We ran LDA on TaHfN2 (space group P-6m2, No. 187) (at 2 GPa) and found that its density of states within about 0.2 eV of the Fermi level is 0.319 states/eV per atom and its mean Fermi velocity is 4.976 10⁵ m/s.

We ran PBE on Tl6Cu4Ni2Pr (space group Cmm2, No. 35) and found that its energy of formation is 0.1 eV/atom.

When VSiC2 (space group P63mc, No. 186) (at 5 GPa) is calculated with PET-OMAD-S (machine-learned potential), the volume is 11 Å³/atom.

We ran rev-vdW-DF2 on TiPtS4 (space group P2/m) and found that its lattice constant a is 5.598 Å, its lattice constant b is 3.493 Å, its lattice constant c is 5.807 Å, its density is 5.431 g/cm³, its mean distance to the nearest neighbour is 2.417 Å and its β of the conventional cell is 91.64 °.

We ran r2SCAN on ordered W0.5Mo0.5S1.75Se0.25 (space group P3m1, No. 156) (+1% (0001) biaxial strain) and found that its calculated smallest direct gap is 1.002 eV.

When LiC (space group Immm, No. 71) (+3% (010) biaxial strain) is calculated with PBE, the volume is 13 Å³/atom. Experiment gives unstrained LiC (Immm) a volume of 11.99 Å³/atom (diffraction).

We ran PBE on Y2ScLaO6 (space group P3m1, No. 156) and found that its calculated smallest direct gap is 3.852 eV.

When delafossite NiAgO2 (space group R-3m, No. 166) is calculated with WC, the calculated band gap is 0.0 eV.